DFT results

* Ga6AlP7 in R3m, +1% uniaxial strain along [11-20]: PBE (remark: doubtful) CBM effective mass 0.30 mₑ
* SnSiO4 in C2/m, +2% biaxial strain in the (100) plane: PBEsol longest Sn bond length in the first coordination shell 1.942 Å, strain component in the direction normal to (100) -1.282 %
* CaCr2PAs in I4mm: MACE-MPA-0 (machine-learned potential) (remark: doubtful: it relaxed to a cell whose proportions differ from the given one's by over 8%) lowest zone-center optical phonon frequency (negative if imaginary) 35.24 cm⁻¹
* Cu2MnGeO4 in Pc: PBE+U formation energy from the elements -1.46 eV/atom
* CaAg2O2 in I41/amd: r²SCAN lowest zone-center optical phonon frequency (negative if imaginary) -133.7 cm⁻¹
* NaNbO2 in R-3m: SCAN (remark: doubtful: it includes the strain energy of another functional's geometry) relative energy vs. the P3m1 polymorph -385.9 meV atom⁻¹
* Co2Ir in I4/mmm: PBEsol electronic density of states near the Fermi level (within about 0.4 eV) 1.344 states/eV per atom, maximum local spin moment 1.479 Bohr magnetons
* Ga2Se2Te, 2D sheet, on the lattice of Sb2Se2Te: rSCAN (remark: doubtful) E_vac − E_F 6.22 eV
* SnZnO2 in P4mm, at 4 GPa: r2SCAN+D3(BJ) length of lattice vector a 3.817 Å, cell parameter along the c axis 11.56 Å, mass per unit volume 6.394 g cm⁻³, mean nearest-neighbour (NN) spacing 2.073 Å, shortest Sn–neighbor distance in the first coordination shell 2.197 Å, longest Sn bond length in the first coordination shell 2.231 Å
* RbLuAsI in R3m: SCAN calculated bandgap 2.47 eV
* Cd4SSe3 in Cm, +3% uniaxial strain along [010], other dimensions held: PBEsol calculated bandgap 0.54 eV
* MnVS4 in Cmmm: PBEsol electronic density of states near the Fermi level (within about 0.2 eV) 0.732 states/eV per atom, spin polarization P close to the Fermi level -17.77 %, maximum local spin moment 1.604 Bohr magnetons
* Cu2SeBr2 in Pmmm: r2SCAN+D4 electronic density of states near the Fermi level (within about 0.2 eV) 0.843 states/eV per atom
* ZnBi2S4, 2D sheet: WC calculated bandgap 1.12 eV
* Co2OS in P-6m2, at 2.5 GPa: BLYP lowest zone-center optical phonon frequency (negative if imaginary) 131.0 cm⁻¹
* wurtzite MgO in P63mc: rigid-ion Morse (force field) compression modulus 115 GPa; vs experimental value: MgO (Fm-3m): bulk modulus = 160.3 GPa (isothermal)
* Ga3AlAs4 in P3m1, -1.5% uniaxial strain along [0001]: PBEsol length of lattice vector a 4.023 Å, cell parameter along the c axis 13.01 Å, mass per unit volume 4.881 g cm⁻³, mean nearest-neighbour (NN) spacing 2.451 Å, shortest Al–neighbor distance in the first coordination shell 2.450 Å, longest Al bond length in the first coordination shell 2.451 Å
* Ti3VSi8 in Amm2, -1.6% biaxial strain in the (001) plane: r²SCAN V/N 13.6 A^3/atom
* Sc2AlN3 in C2/m: PET-OMat-S (machine-learned potential) V/N 10.6 A^3/atom
* Ba3HfTi2O9 in Amm2: PBE (remark: doubtful) harmonic mean of the directional hole effective masses 1.364 mₑ
* TaNbSb2 in Imm2: PBEsol (remark: doubtful) Hill-averaged shear modulus G_H 52.83 GPa, E_VRH 141.1 GPa, isotropic Poisson ratio (VRH) 0.335, v_L (polycrystal) 4.531 km s⁻¹, shear sound speed (polycrystalline) 2.256 km s⁻¹, elastic-constant Debye temperature T_D 274.5 K
* In5GaP6 in P-4m2, +2% uniaxial strain along [001]: PBE calculated E_g^dir 0.438 eV
* PbZnSTe in P4/mmm: optB88-vdW electronic density of states near the Fermi level (within about 0.2 eV) 0.374 states/eV per atom, ⟨v_F⟩ 5.145 10⁵ m/s
* Fe4O5 in Cmcm: r²SCAN (remark: doubtful) V/N 9.9 A^3/atom; vs experimental value: volume = 9.94 Å³/atom (diffraction)